{"formula": "W2S3Te", "sg": "P-3m1", "case": "In substituting for W (next to 6 S), 25% In doping", "xc": "HSE06", "remark": "doubtful", "total spin moment ms of the cell [Bohr magnetons]": 0.082, "highest spin moment of any atom [Bohr magnetons]": 0.020}
{"formula": "GeBiSbTe4", "sg": "R3m", "xc": "rev-vdW-DF2", "CBM effective mass [m_e]": 0.09}
{"formula": "PtS2", "sg": "Pnnm", "xc": "revPBE", "mean density of states in a window of roughly ±0.2 eV centred on EF [states/eV per atom]": 0.478}
{"formula": "Au(111) slab", "case": "slab thickness = 4.7 Å", "xc": "PBEsol", "surface energy [J/m²]": 1.0, "experiment": "Au (Fm-3m): mean surface energy 1.35 J/m²"}
{"formula": "Ga5P2As3", "sg": "Imm2", "xc": "PBEsol", "remark": "doubtful", "ε(0)": 15}
{"formula": "Ga2NAs", "sg": "R3m", "case": "(11-20) surface, 5.4 Å film", "xc": "r²SCAN", "remark": "doubtful: it includes the strain energy of another functional's geometry", "surface energy [J/m²]": 0.5}
{"formula": "CuSn3O4", "sg": "P4mm", "case": "Sb substituting for Sn (site 1 of 3), 1 in 12", "xc": "rev-vdW-DF2", "mean density of states in a window of roughly ±0.4 eV centred on EF [states/eV per atom]": 0.122}
{"formula": "MoNbSe3Te", "sg": "P3m1", "case": "Sc substituting for Nb, on 1 of 4 sublattice sites", "xc": "rev-vdW-DF2", "remark": "doubtful: the average over energy may be far from the value at the Fermi level itself, and can even change the other way", "mean density of states in a window of roughly ±0.4 eV centred on EF [states/eV per atom]": 0.405}
{"formula": "CdI2-type MgI2", "case": "2D sheet, 1L nanosheet", "xc": "r2SCAN+D3(BJ)", "CBM effective mass [m_e]": 0.39}
{"formula": "Cd2SSe", "sg": "P3m1", "case": "(11-20) surface, 4.3 Å film", "xc": "revPBE+D3(BJ)", "remark": "doubtful: it includes the strain energy of another functional's geometry", "surface energy [J/m²]": 0.5}
{"formula": "In2Sc3YN6", "sg": "C2/m", "xc": "LDA", "CBM effective mass [m_e]": 0.30}
{"formula": "ZnTa2O6", "sg": "C2", "case": "(001) surface, 11.7 Å film", "xc": "HSE06@PBE", "calculated lowest direct bandgap [eV]": 5.796, "experiment": "bulk ZnTa2O6 (Pbcn): band gap 4.36 eV"}
{"formula": "6H-ZnS", "sg": "P63mc", "case": "(10-10) surface, 7.7 Å film", "xc": "LDA", "ionization potential [eV]": 5.1, "experiment": "ZnS (phase not stated): ionisation energy 7.5 eV"}
{"formula": "TiTaRu2", "sg": "P4/mmm", "xc": "PET-MAD-S 1.6 (machine-learned potential)", "minimum optical phonon frequency ω_min at the Γ point (imaginary modes negative) [cm^-1]": 126.0}
{"formula": "PdPtGeSi(010) slab", "sg": "Pmc21", "case": "slab thickness = 6.1 Å", "xc": "r²SCAN", "average distance from each atom to its closest neighbor [Å]": 2.422, "slab thickness d between the centres of the outermost atoms [Å]": 4.827, "minimum distance between any two atoms [Å]": 2.362}
{"formula": "RbCs3Br2I2", "sg": "R-3m", "xc": "PBEsol", "lattice parameter a [Å]": 5.161, "cell parameter along the c axis [Å]": 51.06, "density [g/cm^3]": 3.797, "average distance from each atom to its closest neighbor [Å]": 3.629, "average distance between Rb and its 6 nearest neighbours [Å]": 3.491}
{"formula": "LaBi3Sc2Al2O12", "sg": "P-4", "xc": "SevenNet-0 (machine-learned potential)", "remark": "doubtful: the cell and its end members may not have kept one structure", "alloy formation enthalpy from the I4/m parent compounds La2ScAlO6 and Bi2ScAlO6 [meV per atom]": 3.875}
{"formula": "MoTiN2", "sg": "P-3m1", "xc": "PBE", "mean density of states in a window of roughly ±0.4 eV centred on EF [states/eV per atom]": 0.364}
{"formula": "NbTaC", "sg": "P2/m", "xc": "r2SCAN+D3(BJ)-ATM+SOC", "mean density of states in a window of roughly ±0.4 eV centred on EF [states/eV per atom]": 0.299}
{"formula": "Al2GaInN4(11-20) slab", "sg": "P3m1", "case": "slab thickness = 6.5 Å", "xc": "HSE06@PBE", "calculated lowest direct bandgap [eV]": 2.448}
{"formula": "2H-SiGe(11-20) slab", "case": "3.9 Å slab, dangling bonds saturated with H", "xc": "PBEsol", "remark": "doubtful: it includes the strain energy of another functional's geometry", "surface energy referenced to the bulk and molecular H2 [J/m²]": 0.244}
{"formula": "rhombohedral TiBaO3", "case": "Ta substituting for Ti, on 1 of 7 sublattice sites", "xc": "PBEsol", "remark": "doubtful: it includes the strain energy of another functional's geometry", "ΔE_sub [eV]": 0.4}
{"formula": "TaS2", "sg": "R-3m", "case": "2D sheet, layer count 4", "xc": "LDA", "vacuum work function [eV]": 5.4, "experiment": "TaS2 (P63/mmc): work function 5.6 eV"}
{"formula": "TiZrO4(100) slab", "sg": "Pmn21", "case": "slab thickness = 7.9 Å", "xc": "PBEsol", "ionization potential [eV]": 7.4}
{"formula": "Ga4As3P", "sg": "P-43m", "case": "neutral P vacancy, supercell of 32 atoms", "xc": "rSCAN", "remark": "doubtful", "total spin moment ms of the cell [Bohr magnetons]": 0.333, "highest spin moment of any atom [Bohr magnetons]": 0.022}
{"formula": "RuHfSr2O6(100) slab", "sg": "I4/m", "case": "slab thickness = 5.7 Å", "xc": "SevenNet-l3i5 (machine-learned potential)", "surface energy [J/m²]": 1.0}
{"formula": "AlCoFe2(110) slab", "sg": "P4/mmm", "case": "slab thickness = 3.9 Å", "xc": "BLYP", "remark": "doubtful: it includes the strain energy of another functional's geometry", "surface energy [J/m²]": 1.4}
{"formula": "rocksalt KF(001) slab", "case": "slab thickness = 5.3 Å", "xc": "PET-MAD-S 1.6+D3(BJ) (machine-learned potential)", "surface energy [J/m²]": 0.3}
{"formula": "AlCuTe2(110) slab", "sg": "I-42d", "case": "slab thickness = 6.5 Å", "xc": "PBEsol+D3", "ionization potential [eV]": 5.1}
{"formula": "bcc In", "xc": "r²SCAN", "lattice parameter a [Å]": 3.762}
{"formula": "hexagonal GeSb2Te4", "sg": "R-3m", "case": "(10-11) surface, 11.2 Å film", "xc": "MACE-MPA-0 (machine-learned potential)", "surface energy [J/m²]": 0.2}
{"formula": "MoCaBa2O6(110) slab", "sg": "Fm-3m", "case": "slab thickness = 5.9 Å", "xc": "PET-OMAD-S (machine-learned potential)", "surface energy [J/m²]": 0.9}